crystal, space group, system, method, remark, formation energy [eV/atom], experimental value
6H-silicon carbide, "P6₃mc, hexagonal", P63mc starting geometry (form 2), LDA, doubtful: it includes the strain energy of another functional's geometry, -0.29, "formation enthalpy -65.2 kJ/mol (6H, 298 K)"
Sn₂CSiO₈, "C2, monoclinic", -, PBE, -, -1.60, -
AuPb₄, "Ccce, orthorhombic", input structure: Ccce (No. 68), SevenNet-l3i5 (machine-learned potential), -, -0.06, -
SrAu₅, "P6/mmm, hexagonal", -, PBEsol, -, -0.41, -
Hg₃S₂Se, "P3m1, trigonal", -, PBEsol, doubtful: it includes the strain energy of another functional's geometry, -0.16, -
Li₂NbSe₂, "P-4m2, tetragonal", -, SevenNet-0 (machine-learned potential), -, -0.61, -
YLuO₃, "P6₃/mmc, hexagonal", -, MS2, doubtful: it includes the strain energy of another functional's geometry, -3.76, -
NaScCrO4, P21, -, PBE+U, -, -2.71, -
Hf3Ti3NiAl2, Amm2, -, PBE, -, -0.29, -
cadmium titanate (CdTiO₃), "Imma, orthorhombic", -, r²SCAN, doubtful: it includes the strain energy of another functional's geometry, -2.54, "CdTiO3 (R-3): formation enthalpy -1231 kJ/mol (298 K, Barin's thermochemical tables)"
zincblende Si₀.₅Ge₀.₅, -, -, MS2, -, 0.05, -
NaCu₃S₂, "C2/m, monoclinic", -, PBE, doubtful: it includes the strain energy of another functional's geometry, -0.40, -
Cd2SbCl, R-3m, -, PBE, -, -0.29, -
Hg6S5Se, P3m1, -, PW91, -, -0.44, -
Ga₃Ge, "Pm-3m, cubic", -, PBE, -, 0.09, -
Ag₂LaPS₄, "C2/m, monoclinic", -, PET-OMAD-S (machine-learned potential), -, -0.61, -
In₄Ga₃As₇, "R3m, rhombohedral", -, SevenNet-l3i5+D3(BJ) (machine-learned potential), -, -0.21, -
MoNbTe₄, "P-6m2, hexagonal", -, TPSS, doubtful: it includes the strain energy of another functional's geometry, -0.34, -
GaBNAs, "P3m1, trigonal", -, rev-vdW-DF2, -, -0.33, -
Ca₃La₃Sn₂, "Pmmm, orthorhombic", -, PBE, -, -0.39, -
AsP2, Pa-3, -, PBE+D3(BJ), -, 0.15, -
PdNiGe, "Pmn2₁, orthorhombic", -, optB88-vdW, -, -0.25, -
RuNiSi₄, "R-3m, rhombohedral", -, LDA, doubtful: it includes the strain energy of another functional's geometry, -0.40, -
ordered Cd₀.₅Zn₀.₅O, "P3m1, trigonal", -, PBEsol, -, -1.21, -
CuZnTi₂O₆, "R3, rhombohedral", -, MACE-MPA-0 (machine-learned potential), -, -2.30, -
WTi₃Si₄, "Pm, monoclinic", -, PBEsol, -, -0.65, -
NiPt, P-6m2, -, MACE-MPA-0 (machine-learned potential), -, -0.01, "NiPt (P4/mmm): formation enthalpy -19 kJ/mol (298 K, calorimetry)"
anti-La2O3-type Mg₃Sb₂, -, -, vdW-DF-C09, -, -0.38, "formation enthalpy -300 kJ/mol (hexagonal, 298 K)"
lithium metasilicate (Li₂SiO₃), "Cmc2₁, orthorhombic", -, r2SCAN+rVV10, -, -2.77, "formation enthalpy -390 kcal/mol (298 K, crystalline, from the elements)"
Li6MgI8, Fm-3m, -, PBE, -, -1.36, -
CdSn₃S₃Te, "Pmm2, orthorhombic", -, PET-OMat-S (machine-learned potential), -, -0.37, -
Ag4CuNiSb2, Pmm2, -, r²SCAN, -, 0.14, -